1. La6CuAuGa4 (space group I4/mmm): HSE06 calculated VBM–CBM gap 0.00 eV
2. scandium orthovanadate (ScVO4) (space group P2/c, monoclinic), pressure: 3 GPa: RS-DDH calculated VBM–CBM gap 3.43 eV; vs experiment: ScVO4 (I41/amd) at ambient pressure: optical gap = 3.49 eV (77 K, lowest band of the luminescence excitation spectrum)
3. ZrSn2C3 (space group Imm2): r²SCAN calculated VBM–CBM gap 1.43 eV
4. Pt2Mo-type MoNi2 (space group Immm, orthorhombic): PBEsol+DMFT calculated VBM–CBM gap 0.00 eV